DFT results

According to GFN1-xTB (tight binding), Ti8CN7 in Cmmm (+1% biaxial strain in the (001) plane) has an energy relative to the unstrained cell of 2.469 meV/atom and a mean in-plane stress, positive in tension of 3.711 GPa. According to HSE06, Au6CdZrSe6 in R3 (+0.75% biaxial strain in the (0001) plane) has a calculated smallest direct gap of 1.394 eV. At the PBE level, Ga4SbAs3 in P-43m (remark: doubtful) shows a lowest optical phonon at the zone centre (negative if imaginary) of 65.63 cm⁻¹. According to PBEsol, rhombohedral YSc2Ga2N5 (yttrium scandium gallium nitride) in R-3m has a static permittivity of 48.2. At the PBE level, trigonal ReMoS2Te2 in P3m1 (+1.5% (0001) biaxial strain) shows a density of states within about 0.4 eV of the Fermi level of 0.489 states/eV per atom. At the r2SCAN level, La4Y2O9 in C2/m (at 15 GPa) shows a calculated band gap of 4.15 eV. Experiment gives SiC (F-43m) a volume of 10.35 Å³/atom (diffraction). According to r2SCAN, 3C-silicon carbide in F-43m has a volume of 10.3 Å³/atom. At the PET-OMat-S (machine-learned potential) level, tetragonal PbSiGe2 in P-4m2 (uniaxial strain ∥ [100]: -1.2%) shows a volume of 27.0 Å³/atom. At the PBE level, trigonal YScInN3 (yttrium scandium indium nitride) in P3m1 shows a lowest optical phonon at the zone centre (negative if imaginary) of 97.77 cm⁻¹. Experiment gives TaAs (I41md) a highest zone-centre phonon of 260.9 cm⁻¹ (non-centrosymmetric body-centred tetragonal, single crystal, 300 K, polarized Raman scattering). According to PET-MAD-S 1.6 (machine-learned potential), tetragonal TaAs (tantalum arsenide) in I41md (remark: without LO-TO splitting) has a top optical phonon of 251 cm-1. When unstrained Te (hexagonal (trigonal) tellurium, P3121) is measured, the highest zone-centre phonon is 141.1 cm⁻¹ (Raman). According to PBE, trigonal Te in P3121 (+1.2% uniaxial strain along [1-100]) (remark: without LO-TO splitting) has a top optical phonon of 131 cm-1. According to rev-vdW-DF2, monoclinic Pb7GeO8 in Cm (-2% (001) biaxial strain) has a lattice constant a of 4.994 Å, a lattice constant b of 4.833 Å, a lattice constant c of 24.09 Å, a density of 9.431 g/cm³, a mean distance to the nearest neighbour of 2.195 Å and a shortest distance from Ge to its first shell of neighbours of 1.902 Å. At the r2SCAN level, WTaSe4 in P-6m2 shows a density of states within about 0.2 eV of the Fermi level of 0.422 states/eV per atom. According to HSEsol, rhombohedral Zn3Cd2S3Se2 in R3m has a calculated smallest direct gap of 2.186 eV. At the PBE level, CrNiTe2 in P-3m1 (+1.5% uniaxial strain along [11-20]) shows a volume of 20.8 Å³/atom. According to SevenNet-l3i5 (machine-learned potential), SrBaHf2O6 in Fm-3m has a longitudinal speed of sound in a polycrystal of 6.132 km/s, a transverse speed of sound in a polycrystal of 3.554 km/s and an elastic Debye temperature of 481.3 K.